1. strontium tetraborate (SrB4O7) (Pmn21, No. 31): revTPSS lattice parameter along the a axis 10.740 angstrom, b-axis lattice constant 4.439 angstrom, length of lattice vector c 4.247 angstrom; vs lab value: a = 10.711, b = 4.427, c = 4.235 Å (diffraction, on the paper's own axes)
2. sodium hydride (NaH) (Fm-3m, No. 225): PBE0 calculated electronic band gap 5.6 eV
3. gamma-trigermanium tetranitride: optB86b-vdW isotropic shear modulus 163 GPa, isotropic modulus of elasticity E 393 GPa, ν (polycrystalline) 0.205, single-crystal elastic constant C11 362 GPa, single-crystal elastic constant C12 152 GPa, single-crystal elastic constant C13 152 GPa; vs lab value: shear modulus = 141 GPa (γ, spinel, nanoindentation)
4. layered perovskite SRO214: r2SCAN+D3 lattice parameter along the a axis 3.879 angstrom, length of lattice vector c 12.646 angstrom; vs lab value: a = 3.863, c = 12.718 Å (5 K, neutron powder diffraction)
5. CaCl2-type calcium dibromide: optB88-vdW heat of formation -2.1 eV atom⁻¹; vs lab value: formation enthalpy = -161.3 kcal/mol
6. rutile germanium(IV) oxide (P42/mnm, No. 136): revTPSS lattice parameter along the a axis 4.439 angstrom, length of lattice vector c 2.896 angstrom; vs lab value: a = 4.396 Å (298 K, X-ray powder diffraction)
7. Heusler Co2FeGe (Fm-3m, No. 225): r2SCAN0 volume 12 Å3/atom
8. Li2In2SiSe6 (Cc, No. 9), structure from r2SCAN with the rVV10 vdW correction: CAM-B3LYP calculated electronic band gap 5.0 eV; vs lab value: band gap = 2.54 eV (powder)
9. alpha-dibismuth trimolybdenum dodecaoxide: r2SCANh volume 14 Å3/atom; vs lab value: volume = 14.13 Å³/atom (296 K, diffraction)
10. UAl3 (Pm-3m): MACE-MPA-0 (a learned potential that was trained on PBE), at its own relaxed structure and not DFT's volume 19 Å3/atom; vs lab value: volume = 19.23 Å³/atom (diffraction)
11. FeSiO3 (Pbca): PBE+U (remark: in its own antiferromagnetic order) net spin moment 0.0 μB per atom
12. K3Ta2AsSe11 (Cc): RPBE (remark: it relaxed far from the starting structure) lattice parameter along the a axis 15.713 angstrom, b-axis lattice constant 14.144 angstrom, length of lattice vector c 10.499 angstrom, lattice parameter β 97.94 degrees